DFT results

Formula	Symmetry	System	Functional	Volume [Å³/atom]	lab value
Cr₃Al₄Ga₄	Cm, No. 8	-	r²SCAN	13.7	-
In₃Sb₂As	I4/mmm, No. 139	ε_[110] = +1.6%, uniaxial	GGA-PBEsol	26.0	-
VBAsO	P4/nmm, No. 129	-	GGA-PBEsol	13.2	-
RbCaSbBr₆	P-31m, No. 162	-	PET-OMat-S (machine-learned potential)	39.7	-
Sc₄AgGa₂In	R-3m, No. 166	under 8 GPa pressure	GGA-PBEsol	18.0	-
CaCo₂As₂	I4/mmm, No. 139	-	r²SCAN	16.2	-
ordered K₀.₅Na₀.₅NbO₃	Pmm2, No. 25	-	MACE-MPA-0 (machine-learned potential)	13.4	-
Pb₃SnS₂Se₂	Pmm2, No. 25	-	GGA-PBEsol	26.6	-
ordered KLi₂Sb₀.₅As₀.₅	Pmm2, No. 25	-	SCAN	25.4	-
L12 Pt₃Ag	-	ε_[110] = +0.5%, uniaxial	EAM (force field)	15.1	unstrained Pt3Ag (Pm-3m): volume 14.83 Å³/atom (diffraction)
Cs2BaCd2Te4	C2/m	-	GGA-PBEsol	40.1	-
NO2	P-1	at 1.5 GPa	LDA	9.9	NO2 (P21/c) at ambient pressure: volume 13.54 Å³/atom (228 K, diffraction)
Ca₂Pt₂Ga	Immm, No. 71	-	HISS+SOC	21.2	-
ordered Mg₀.₅Hg₀.₅Se	I-42d, No. 122	-	PET-OMAD-S (machine-learned potential)	27.4	-
MnCu₂Zn	P4/mmm, No. 123	-0.5% (001) biaxial strain	GGA-PBEsol	12.1	-
chalcopyrite AgInTe₂	-	under 4 GPa pressure	HSE06	31.5	AgInTe2 (I-42d) at ambient pressure: volume 33.02 Å³/atom (diffraction)